compound & space group & case & experiment & theory & cell volume per atom [A^3/atom] \\
\hline
Nb & Im-3m & -1% uniaxial strain along [001] & unstrained Nb (Im-3m): volume = 18.07 Å³/atom (diffraction) & PBEsol+SOC & 17.7 \\